Simulation summary

crystal & space group & theory & remark & result & experiment \\
\hline
Ga$_4$SnS$_7$ & Pc, no. 7 & revPBE & - & lattice constant a 7.483 Å; lattice constant b 6.610 Å; lattice constant c 12.870 Å; cell angle β 105.39 degrees & a = 7.269, b = 6.361, c = 12.408 Å (293 K, X-ray diffraction, on the paper's own axes) \\
spinel CdCr2S4 & Fd-3m & vdW-DF-cx & - & theoretical least direct gap 0.71 eV & - \\
ferroelectric LiNbO$_3$ & - & PBE & - & formation energy -2.6 eV/atom & formation enthalpy -1365.2 kJ/mol, or -2.8299 eV/atom (hexagonal, 298 K) \\
cubic KZnF$_3$ & - & r2SCAN & of the electrons alone, at long wavelengths & refractive index 1.50 & refractive index 1.53 (at 589 nm) \\
MnPd & Pm-3m & rev-vdW-DF2 & in its own antiferromagnetic order & net magnetic moment 0.0 μB/atom & - \\
NbCo$_3$ & P6$_3$mc, no. 186 & revPBE & - & lattice constant a 4.738 Å; lattice constant c 15.573 Å & - \\
monoclinic ZnAs$_2$ & - & r2SCAN & - & theoretical band gap 0.5 eV & band gap 0.9 eV (298 K) \\
Cd2Re2O7 & Fd-3m & r2SCAN+rVV10 & - & cohesive energy 5.10 eV per atom & - \\
LiCaAlF$_6$ & P-31c, no. 163 & BEEF-vdW & - & formation energy -3.7 eV/atom & - \\
BaSO4 & Pnma & BLYP & - & formation energy -2.2 eV/atom & formation enthalpy -1465 kJ/mol (298.15 K) \\
HgCr2S4 & Fd-3m & vdW-DF3-opt2 & - & net magnetic moment 0.9 μB/atom & saturation moment per atom 0.757 μB (spinel, 4 K) \\
hcp Ho & - & AM05 & - & lattice constant a 3.543 Å; lattice constant c 5.512 Å & a = 3.576, c = 5.617 Å (hcp, 293 K) \\
EuSe$_2$ & I4/mcm, no. 140 & r2SCAN & - & spin moment of Eu 6.78 μB & - \\
CuCrO$_2$ & R-3m, no. 166 & HSE06+D3, Reuss's bound, as under hydrostatic pressure & - & bulk modulus 168 GPa & bulk modulus 156.7 GPa (powder, high-pressure X-ray diffraction) \\
PbF2 & Fm-3m & r2SCAN0 & - & bulk modulus 79 GPa & bulk modulus 61 GPa (fluorite) \\
Pb$_2$NbO$_2$(SeO$_3$)$_2$Cl & P2$_1$, no. 4 & LDA & - & volume 16 Å³/atom & volume 16.40 Å³/atom (293 K, diffraction) \\
EuCd$_2$P$_2$ & P-3m1, no. 164 & PBEsol & - & lattice constant c 6.904 Å & a = 4.325, c = 7.177 Å (trigonal CaAl2Si2-type, 298 K, XRD) \\
beta-LiGaO$_2$ & - & HSE06 & - & volume 11 Å³/atom & volume 10.75 Å³/atom (diffraction) \\
LBO (LiB$_3$O$_5$) & Pna2$_1$, no. 33 & r2SCAN & - & lattice constant a 8.384 Å; lattice constant b 7.346 Å; lattice constant c 5.188 Å & a = 8.478, b = 7.398, c = 5.22 Å (98 K, diffraction, on the paper's own axes) \\
MAX-phase Cr$_2$AlC & - & revPBE & - & lattice constant a 2.863 Å; lattice constant c 12.791 Å & a = 2.86, c = 12.8 Å \\
BeBr$_2$ & Ibam, no. 72 & OFR2 & - & theoretical band gap 5.5 eV & - \\
PtSe$_2$ & P-3m1, no. 164 & vdW-DF-cx & - & formation energy -0.4 eV/atom & - \\
Ti$_3$AlC$_2$ & P6$_3$/mmc, no. 194 & vdW-DF3-opt2 & - & elastic constant C33 301 GPa; elastic constant C44 123 GPa; elastic constant C66 143 GPa & - \\
B-type Sm$_2$O$_3$ & - & HSE06 & 4f levels left out & theoretical band gap 5.3 eV & Sm2O3 (B-form, C2/m): optical gap 5.04 eV (film, 298 K, UV absorption edge) \\